r2SCAN predicts that rhombohedral KSc(CO3)2 (#166) has a theoretical density of 2.66 g/cm^3 and a cohesive energy Ec of 5.97 eV per atom. r2SCAN predicts that orthorhombic VIrBe (#62) has a ΔEf of -0.53 eV per atom. r2SCAN gives rhombohedral CsMnBr2Cl2 (#148) a ΔEf of -1.52 eV per atom. r2SCAN+rVV10 gives tetragonal Ti(PO4)Cl (#129) a bulk elastic modulus of 47 GPa. r2SCAN gives tetragonal SmGa2Al2 (#139) a theoretical density of 5.93 g/cm^3, an energy above the convex hull of competing phases of 9 meV/atom and a density of states at the Fermi level of 0.40 per eV per atom. r2SCAN predicts that orthorhombic MnSiB (#43) has a ΔEf of -0.07 eV per atom. In the lab, BaGaF5 (P212121) shows a volume of 14.02 Å³/atom (diffraction). r2SCAN predicts that BaGaF5 (P212121) has an average volume per atom of 13.9 Å3/atom. Experiment gives TeO3 (R-3c) a formation enthalpy of -352 kJ/mol. r2SCAN+rVV10 gives TeO3 (Cmcm) a ΔEf of -0.88 eV per atom. r2SCAN+rVV10 predicts that orthorhombic NaGaCl4 (sodium tetrachlorogallate) (#19) has a theoretical direct gap Eg^dir of 5.01 eV. r2SCAN gives trigonal BaMn2N2 (#164) a theoretical density of 6.19 g/cm^3, an energy above the convex hull of competing phases of 112 meV/atom, a cohesive energy Ec of 4.18 eV per atom and a density of states at the Fermi level of 0.25 per eV per atom. In the lab, LaTe (Fm-3m) shows a formation enthalpy of -279.2 kJ/mol (298 K, Knudsen effusion mass spectrometry). PBE gives B2 lanthanum monotelluride a ΔEf of -1.46 eV per atom. r2SCAN gives C15 TiFe2 (Fd-3m) a net spin moment of 1.13 μB/atom. r2SCAN+rVV10 gives hexagonal NiCo(CN2)2 (#187) a theoretical density of 4.17 g/cm^3 and a cohesive energy Ec of 5.53 eV per atom. r2SCAN+rVV10 gives monoclinic RbCa2InI6 (#11) a theoretical Eg of 3.62 eV. PBE predicts that LiMgGaF6 (P-31c) has a ΔEf of -3.00 eV per atom. r2SCAN gives Mg2TiO4 (I4/mmm) an average volume per atom of 10.1 Å3/atom. r2SCAN gives monoclinic Ti5Sn2S12 (#12) a net spin moment of 0.00 μB/atom. r2SCAN predicts that tetragonal Sc2CoIn (#123) (remark: the magnetic order is undecided) has a largest atomic magnetic moment of 1.58 μ_B, a volume magnetization μ0M of 0.15 T, a Fermi-level spin polarization magnitude of 9 % and a FM stabilisation energy against the most favourable competing order of 4 meV per magnetic atom. Experimentally, BiSeI (Pnma) has an optical gap of 1.28 eV (optical absorption). r2SCAN with spin-orbit coupling gives trigonal BiSeI (bismuth selenoiodide) (#156) an Eg (r2SCAN+SOC) of 0.58 eV. r2SCAN predicts that monoclinic KBaGeSi3 (#4) (nonmagnetic calculation) has a ΔEf of -0.20 eV per atom. r2SCAN gives tetragonal La2Co2Ni2P3 (#119) an average volume per atom of 16.2 Å3/atom. r2SCAN gives orthorhombic SnO (tin monoxide) (#31) a high-frequency dielectric constant ε∞ (r2SCAN) of 6.33. r2SCAN+rVV10 predicts that orthorhombic CsInSe2 (#71) has a net spin moment of 0.00 μB/atom. r2SCAN+rVV10 gives Rb3Pt2Sc3S10 (Cm) a theoretical Eg of 1.65 eV. r2SCAN gives orthorhombic Ag2BaSnTe4 (#23) a density of states at the Fermi level of 0.021 per eV per atom. r2SCAN predicts that orthorhombic Hf6Ti7B16 (#44) has a net spin moment of 0.00 μB/atom. optB86b-vdW predicts that 2H-lead iodide has a net spin moment of 0.00 μB/atom. r2SCAN predicts that monoclinic Sr2Cu3O2(BO3)2 (#12) has a theoretical density of 4.12 g/cm^3, an energy above the convex hull of competing phases of 115 meV/atom and a cohesive energy Ec of 5.37 eV per atom. HSE06 predicts that monoclinic double perovskite Sr2LuTaO6 has a theoretical direct gap Eg^dir of 4.67 eV. r2SCAN+U gives monoclinic Lu4Fe3O12 (#5) a largest atomic magnetic moment of 4.07 μ_B, a volume magnetization μ0M of 0.11 T and a FM stabilisation energy against the most favourable competing order of -27 meV per magnetic atom. r2SCAN gives Ta6CN2 (P-3m1) a shear modulus of 125.5 GPa and a modulus of elasticity in tension of 328 GPa. r2SCAN+U predicts that orthorhombic CoFeGaO4 (#74) has a ΔEf of -1.75 eV per atom.